Computed values

Li4PH [I41/a], (001) surface, 6.0 Å film | PBEsol | γ_surf 0.7 J m-2
rhombohedral ordered AlP0.6As0.4 [R3m] | r2SCAN (remark: doubtful: it includes the strain energy of another functional's geometry) | E_f -0.7 eV/atom
orthorhombic ScVGe2 [Pmn2_1] | PET-OMat-S (machine-learned potential) | bulk modulus B_0 115 GPa
monoclinic SnMoS4 [Cm], sheet, 1-layer slab | PBE+D3(BJ) | cleaving energy 0.5 J m-2
rutile-type silicon(IV) oxide, (1 0 0)-oriented surface, thickness t = 10.5 Å | vdW-DF-cx | conduction band minimum below the vacuum level 4.0 eV [experiment: SiO2 (phase not stated): electron affinity = 0.9 eV]
Al2PAs [P3m1], (11-20) surface, 9.9 Å film | PBE | IP 5.6 eV
tetragonal InHF2 [P4/mmm], Ti(In) defect, 1 in every 8 substituted | PBE | lattice constant a 4.267 angstrom | unit-cell parameter c 3.730 angstrom | average distance from the impurity site to the 2 nearest atoms 1.860 angstrom | relative change in mean atomic volume 1.604 %
trigonal cobalt disilicide (CoSi2) [P-3m1] | LDA | electronic density of states near the Fermi level (within about 0.2 eV) 0.552 states/eV per atom | avg. Fermi velocity v_F 4.375 10⁵ m/s
β-trigermanium tetranitride, (0001)-oriented surface, thickness t = 6.2 Å | PBEsol | calculated band gap E_g 1.1 eV
GaSb, (100) film, about 11 Å thick, with P for the outermost Sb | rev-vdW-DF2 | nearest-neighbor distance averaged over all atoms 2.631 angstrom | separation of the outermost nuclei along the surface normal 7.554 angstrom | substituent–host nearest-neighbor distance in the film 2.468 angstrom
monoclinic CoAl7 [P2/m], (1 1 0)-oriented surface, thickness t = 7.2 Å | r2SCAN (remark: doubtful: it includes the strain energy of another functional's geometry) | γ_surf 1.0 J m-2
orthorhombic In2GaAlAs4 [Pmm2], neutral Al(As) defect (next to 2 Al and 2 Ga), cell size N_atoms = 32 | PBEsol | average outward displacement of the defect's nearest neighbors 0.059 angstrom | maximum atomic displacement in the host lattice 0.139 angstrom
hexagonal V3As2Se3 [P-62m], Te(As) defect, 1 in every 6 substituted | PBEsol (remark: not the ground state) | electronic density of states near the Fermi level (within about 0.4 eV) 0.747 states/eV per atom | spin polarization near E_F 41.20 % | net spin magnetic moment per cell 10.55 Bohr magnetons | maximum local spin moment 1.132 Bohr magnetons
orthorhombic Ta2Co4AlAg [Cmmm] | PBE | electronic density of states near the Fermi level (within about 0.4 eV) 0.815 states/eV per atom | spin polarization near E_F 16.19 % | maximum local spin moment 0.293 Bohr magnetons | mixing energy relative to TaCo2Ag and TaCo2Al in the P4/mmm structure 10.48 meV atom⁻¹
rhombohedral ordered In1.5Ga0.5O3 [R3], N(O) defect (site 2 of 2), 1 in every 24 substituted | PBE0+D3(BJ)-ATM | calculated largest gap near E_F 2.938 eV | calculated occupied-unoccupied gap 2.938 eV | net spin magnetic moment per cell 1 Bohr magnetons | maximum local spin moment 0.658 Bohr magnetons
monoclinic Mo3S5Se [Cm], sheet, 1-layer slab | PBE+D3(BJ) | calculated minimum direct energy gap 1.744 eV
trigonal silver gallate (AgGaO2) [P3m1] | PBEsol (remark: without LO-TO splitting) | highest optical phonon frequency at Γ 718 cm-1 [experiment: AgGaO2 (3-layer polytype, R-3m): highest zone-centre phonon = 674 cm⁻¹ (powder, Raman)]
orthorhombic NbWMo [Cmcm], (0 0 1)-oriented surface, thickness t = 4.6 Å | PBE | γ_surf 2.7 J m-2
Heusler Ru2TiSn [Fm-3m], (1 1 0)-oriented surface, thickness t = 8.8 Å | r²SCAN+rVV10 | work function Φ 4.4 eV
orthorhombic TaW [Cmmm] | PBE | electronic density of states near the Fermi level (within about 0.2 eV) 0.758 states/eV per atom | avg. Fermi velocity v_F 6.265 10⁵ m/s
monoclinic Ta2NbVN4 [Cm], neutral vanadium-on-Ta antisite defect (site 1 of 2), 24-atom supercell, referenced to the pure elements | r2SCAN (remark: doubtful: it includes the strain energy of another functional's geometry) | defect formation enthalpy ΔH_f 0.3 eV
rhombohedral Ca2F3Cl [R3m], (11-20)-oriented surface, thickness t = 7.8 Å | PET-MAD-S 1.6 (machine-learned potential) | γ_surf 0.6 J m-2
tetragonal Pt2NiCu9 [P4/mmm], Au(Cu) defect (site 4 of 4), Au doping level: 11.1% | PBEsol | lattice constant a 3.688 angstrom | unit-cell parameter c 10.96 angstrom | average distance from the impurity site to the 12 nearest atoms 2.605 angstrom | relative change in mean atomic volume 4.015 %
In3AlN4 [Pm], Ge substituting for Al, 1 in 4 | r2SCAN | energy of substitution 3.1 eV
Ti2CoPtSi2 [P21/m], (010) surface, 3.7 Å film | PBEsol | calculated band gap E_g 0.0 eV
cubic Laves phase CaPt2, neutral Va(Pt) defect, cell size N_atoms = 24 | PBE | electronic density of states near the Fermi level (within about 0.4 eV) 0.591 states/eV per atom
GaTe [R3m], sheet, 2 layers | PBE+D3(BJ) (remark: doubtful) | IP 4.9 eV [experiment: GaTe (C2/m): ionisation energy = 4.95 eV]
orthorhombic SnSeS [Imma], (1 1 0)-oriented surface, thickness t = 13.3 Å | PBEsol | IP 5.8 eV
hexagonal RhCu [P-6m2] | PBE | volume per atom 13 Å³ per atom
Na3LiTa2Nb2O12 [Cm] | SevenNet-0+D3(BJ) (machine-learned potential) | volume per atom 16 Å³ per atom
rhombohedral NaSbSSe [R3m] | HSE06 | calculated largest gap near E_F 1.543 eV | calculated occupied-unoccupied gap 1.543 eV
monoclinic ordered InSe0.5S0.5 [Cm], sheet, 2-layer stack | PBEsol+D3(BJ) | calculated band gap E_g 1.2 eV